Simulation summary

WPtNi (I4mm), (110) surface, 3.8 Å film
functional: r²SCAN
E_surf: 2.63 J/m^2

orthorhombic Zr5In3 (No. 69), (1 1 0) face, 7.6-Å-thick slab
functional: HSE
electronic density of states near the Fermi level (within about 0.2 eV): 0.897 states/eV per atom

monoclinic Ca2WO5 (No. 5), (0 0 1) face, 21.5-Å-thick slab
functional: HSE
calculated E_gap: 5.05 eV

LaNiRuGe2 (I-4m2), (100) surface, 12.2 Å film
functional: r²SCAN+rVV10
E_vac − E_F: 3.83 eV

tetragonal LiCuIn2Se4 (No. 121)
functional: evGW@r²SCAN
calculated maximum bandgap in the neighbourhood of the Fermi energy: 0.775 eV
calculated energy gap between occupied and unoccupied states: 0.775 eV
measured: LiCuIn2Se4 (alloy, I-42d): band gap = 1.5 eV

monoclinic Mg16O4AsS11 (No. 8)
functional: HSE
calculated maximum bandgap in the neighbourhood of the Fermi energy: 1.527 eV
calculated energy gap between occupied and unoccupied states: 1.527 eV
max. atomic spin moment m_s: 0.475 Bohr magnetons

ordered In0.875Ga0.125Se, 2D sheet
functional: GGA-PBEsol
remark: doubtful
IP: 5.95 eV

rhombohedral Rb3K2AuBi2 (No. 166), neutral Rb on the Au site, vs. pure elements, 32 atoms/cell
functional: AM05
remark: doubtful: it includes the strain energy of another functional's geometry
E_f: 1.58 eV

BaBiS2F (P4/nmm)
functional: SevenNet-l3i5 (machine-learned potential)
E_f: -1.78 eV per atom

monoclinic TiBi4 (No. 15)
functional: r²SCAN
calculated E_gap: 0.00 eV

orthorhombic Ni2CuAl4 (No. 38), (0 1 0) face, 4.1-Å-thick slab
functional: GGA-PBEsol
calculated E_gap: 0.00 eV

Y3Co2 (P-3m1)
functional: GGA-PBEsol
volume: 21.0 Å³ per atom
measured: Y3Co2 (Pnnm): volume = 22.86 Å³/atom (diffraction)

tetragonal VAgGa (No. 129), substitutional Ta on the vanadium site, 1/8 substitution
functional: r²SCAN
electronic density of states near the Fermi level (within about 0.4 eV): 0.455 states/eV per atom

monoclinic Ba6Se5 (No. 12)
functional: GGA-PBEsol
volume: 38.3 Å³ per atom

orthorhombic AuCd2GaO4 (No. 39)
functional: TPSS
remark: doubtful: it includes the strain energy of another functional's geometry
E_f: -0.91 eV per atom

CaHfIr (P4/nmm)
functional: PET-OMat-S (machine-learned potential)
lowest q = 0 optical phonon frequency ν_opt (minus sign if imaginary): 81.46 cm-1